Crystal	Symmetry	System	Theory	Result	observed
LiAlSiO4	I-4	-	HSE06	atomic volume 12 Å3/atom	LiAlSiO4 (Pna21): volume = 11.54 Å³/atom (diffraction)
ThV2O6	C2/m	double counting: following, kelvin: 600	PBEsol+DMFT at 600 K	magnetic-ion contribution to the states at the poorer edge of that gap 0.0 %	-
LaIrH6	F-43m, #216	-	r2SCAN	total magnetic moment per atom 0.0 μB/atom	-
La2NiPtO6	R-3	-	r2SCAN	D_calc 8.46 g/cm^3; energy above the convex hull of competing phases 10 meV per atom; E_coh 5.90 eV atom⁻¹	-